Calculated properties

| formula | symmetry | system | theory | result | observed |
|---|---|---|---|---|---|
| GaCrIrO6 | P42nm, tetragonal | - | r²SCAN | density 7.53 g/cm³; cohesive energy 5.00 eV/atom | - |
| LiSc2AlSn2 | Immm | - | r²SCAN | density 4.74 g/cm³; cohesive energy 3.83 eV/atom; states at Fermi level 0.36 per eV per atom | - |
| BaCo2O4 | C2, monoclinic | - | r²SCAN+U | energy of formation -1.7 eV per atom | - |
| SrS2O7 | Pmn21, orthorhombic | - | r²SCAN+rVV10 | theoretical band gap 6.0 eV | - |
| Tl2CaTe2 | R-3m | - | HSE | theoretical least direct gap 1.69 eV | - |
| CaFe2N3 | Cmc21 | - | r²SCAN | density 4.30 g/cm³; cohesive energy 4.74 eV/atom; states at Fermi level 0.34 per eV per atom | - |
| LuCo3Ni2 | P6/mmm, hexagonal | - | r²SCAN | largest atomic moment 1.87 μB; magnetisation 0.86 T; size of the spin polarisation at Fermi level 66 %; lead of parallel spins over the best other order 42 meV per magnetic atom | - |
| K3Sc(O2)3 | P63/m, hexagonal | - | r²SCAN | theoretical band gap 3.1 eV | - |
| NiVO3 | Cmcm, orthorhombic | - | r²SCAN | energy of formation -2.0 eV per atom | - |
| Sc2AlGe2 | P4/mbm, tetragonal | - | r²SCAN | density 4.79 g/cm³; energy above competing phases 12 meV/atom; cohesive energy 4.61 eV/atom; states at Fermi level 0.36 per eV per atom | - |
| ScOsB2 | Pnma, orthorhombic | - | r²SCAN | energy of formation -0.7 eV per atom | - |
| ilmenite CdTiO3 | R-3 | - | G₀W₀@r²SCAN | theoretical excess of the least direct gap over the band gap by G0W0, before the exciton 0.11 eV | - |
| LuOCl | P4/nmm | - | r²SCAN+rVV10 | density 7.93 g/cm³; energy above competing phases 49 meV/atom; cohesive energy 6.32 eV/atom | - |
| NiPb | P63/mmc, hexagonal | - | r²SCAN | density 11.83 g/cm³; energy above competing phases 72 meV/atom; cohesive energy 3.66 eV/atom; states at Fermi level 0.52 per eV per atom | - |
| Er3Cu3Sb4 | I-43d, cubic | - | r²SCAN | volume 21 Å³ per atom | - |
| Ac2CoVO6 | C2/m, monoclinic | - | r²SCAN | net moment 0.0 μB per atom | - |
| KMnHCl2 | P4/mmm, tetragonal | - | r²SCAN+rVV10 | volume 20 Å³ per atom | - |
| dolomite-type SrSn(BO3)2 | R-3 | - | PET-OMAD, quasi-harmonic to first order (on a structure that the potential relaxed and DFT didn't) | mean linear thermal expansion at 300 K by a learned potential 0.4 10⁻⁶/K; mean linear thermal expansion from 300 to 1000 K by a learned potential 1.5 10⁻⁶/K; mean Grüneisen parameter at 300 K by a learned potential 0.06; thermal expansion along a at 300 K by a learned potential 4.1 10⁻⁶/K; thermal expansion along b at 300 K by a learned potential 4.1 10⁻⁶/K; thermal expansion along c at 300 K by a learned potential -6.9 10⁻⁶/K | - |
| BaNi2AsP | P4/nmm, tetragonal | - | r²SCAN | volume 19 Å³ per atom | - |
| Zn2TiGeN4 | I-4, tetragonal | - | r²SCAN | density 5.47 g/cm³; energy above competing phases 26 meV/atom; cohesive energy 4.51 eV/atom | - |
| Ca2VCo2Ge5 | Ibam, orthorhombic | spin polarization neglected | r²SCAN | energy of formation -0.4 eV per atom | - |
| BaCoWO6 | P312, trigonal | double counting: following, kelvin: 600 | PBEsol+DMFT at 600 K | magnetic ions' share of the states at the poorer edge of that gap 74 % | - |
| SrMnO3 | C2/c | - | r²SCAN+U | net moment 0.0 μB per atom | - |
| ReO3Cl | C2/m, monoclinic | spin polarization neglected | r²SCAN+rVV10 | volume 17 Å³ per atom | - |
| FeSi-type RuSi | - | - | HSE | theoretical band gap 0.8 eV | band gap 0.26 eV (electrical transport) |
| K2NiF4-type K2FeF4 | - | - | r²SCAN+rVV10 | density 3.19 g/cm³; energy above competing phases 24 meV/atom; cohesive energy 4.27 eV/atom | - |
| NaCr2O4 | Pnma, orthorhombic | - | r²SCAN+U | energy of formation -2.2 eV per atom | - |
| MnTcO3 | C2/c | - | r²SCAN+U | net moment 0.0 μB per atom | - |
| InSBr | P21/c, monoclinic | - | G₀W₀@r²SCAN | least direct gap by G0W0 from r2SCAN 3.81 eV; excess of the least direct gap over the band gap by G0W0 from r2SCAN 0.00 eV | - |
| A-site-ordered perovskite LaCu3Fe4O12 | - | double counting: following, kelvin: 600 | PBEsol+DMFT at 600 K, paramagnetic | paramagnet's gap by DMFT 0.0 eV; paramagnet's largest lasting local moment along one axis by DMFT 4.2 μB; largest instantaneous local moment along one axis by DMFT 4.28 μB | - |
| Be3SbF9 | R3 | - | r²SCAN+rVV10 | energy of formation -3.1 eV per atom | - |
| La2PtH4O2 | Fmmm | - | HSE | theoretical least direct gap 2.82 eV | - |